Y2MoTe3O12 [Pnma] by r²SCAN+rVV10 → enthalpy of formation -2.2 eV/atom
defect chalcopyrite HgIn2Se4 by HSE06 → calculated smallest valence-to-conduction band separation at the same k-point 1.44 eV, calculated band gap including spin-orbit coupling 1.30 eV [expt.: band gap 1.45 eV, band gap 1.58 eV (experimental column of Table 2)]
HfNbB4 [Immm] by r²SCAN+rVV10 → calculated bandgap 0.0 eV
MgMnF5 [C2/c], (001) slab by HSE06, as a correction to r²SCAN+rVV10 (remark: the crystal distorts in a learned potential) → E_vac − E_VBM (HSE06) 9.22 eV, HSE06 electron affinity of the most stable surface 6.14 eV